Calculated properties

Formula & Symmetry & Case & Functional & Remark & Result & experimental value \\
\hline
ilmenite-type LiNbO3 & R-3 & +1% biaxial strain in the (11-20) plane & GGA-PBEsol & without LO-TO splitting & ω_max(Γ) 772 cm⁻¹ & unstrained LiNbO3 (R-3): highest zone-centre phonon 738 cm⁻¹ (powder, Raman scattering) \\
Cd2Mg5S7 & #160 & - & optB86b-vdW & doubtful: it includes the strain energy of another functional's geometry & formation energy per atom -1.32 eV/atom & - \\
InBiO4 & P2/c & +3% biaxial strain in the (001) plane, other dimensions held & GGA-PBEsol & - & lowest optical-branch frequency at the BZ center (negative for an imaginary mode) 97.88 cm⁻¹ & - \\
CuCNO & P63mc & - & GGA-PBEsol & - & atomic volume 11.9 Å^3/atom & - \\